Computed values

With SCAN, we obtain for a thin (110)-oriented layer of InAs (~13 Å thick) a valence band maximum below the vacuum level of 5.05 eV. With PBE0+D3(BJ), we obtain for an ultrathin sheet of Sc$_2$F$_3$Br$_3$ (space group R3, #146) (5L) (remark: doubtful: the step to a band edge, which was taken from another method's bands, may not hold here) a valence band maximum below the vacuum level of 3.75 eV. With DFT-r2SCAN, we obtain for the (0 1 0) face of Rb$_4$PdPtC$_4$ (space group C2/m, #12) (8.0 Å thick film) a valence band maximum below the vacuum level of 2.48 eV. Calculations on an ultrathin sheet of HfZrS$_4$ (space group C2/m, #12) (3L) with DFT-HSE06 yield a valence band maximum below the vacuum level of 6.96 eV. With SCAN, we obtain for the (0 1 0) face of TiO$_2$-II (5.6 Å thick film) a valence band maximum below the vacuum level of 7.70 eV. Measurements on TiO2 (phase not stated) find an ionisation energy of 7.3 eV. With DFT-PBEsol, we obtain for the (0 0 1) face of B1 PbSe (18.3 Å thick film) a valence band maximum below the vacuum level of 4.47 eV. Calculations on the (10-11) surface of Mg3P2 (space group P-3m1) (12.5 Å film) with LAK yield a valence band maximum below the vacuum level of 5.89 eV. Calculations on an ultrathin sheet of Al$_3$BP$_4$ with DFT-PBEsol yield a valence band maximum below the vacuum level of 5.36 eV. Calculations on a sheet of InS (space group P63/mmc) (4 layers) with PBE+D3(BJ) yield a valence band maximum below the vacuum level of 5.90 eV. Calculations on the (0001) face of beta-Si$_3$N$_4$ (space group P6$_3$/m, #176) (5.9 Å thick film) with DFT-PBEsol yield a valence band maximum below the vacuum level of 6.20 eV. Calculations on the (11-20) face of Al$_2$CTe (space group R3m, #160) (5.4 Å thick film) with DFT-PBE yield a valence band maximum below the vacuum level of 4.33 eV. Calculations on the (0 1 0) face of HfTiO$_4$ (space group P2$_1$/m, #11) (5.5 Å thick film) with HSEsol yield a valence band maximum below the vacuum level of 8.50 eV. With DFT-PBEsol, we obtain for the (1 1 0) face of zinc blende GaP (space group F-43m, #216) (17.3 Å thick film) a valence band maximum below the vacuum level of 5.29 eV. In experiments on it, the ionisation energy is 6.01 eV ((110) face). Calculations on an ultrathin sheet of BiSbTe$_3$ with DFT-r2SCAN yield a valence band maximum below the vacuum level of 5.40 eV. Calculations on an ultrathin sheet of PbFI (biaxially strained in-plane by +1.5%) with DFT-PBE yield a valence band maximum below the vacuum level of 6.63 eV. Calculations on an ultrathin sheet of InGa$_2$Se$_3$ with DFT (LDA) (remark: doubtful) yield a valence band maximum below the vacuum level of 6.02 eV.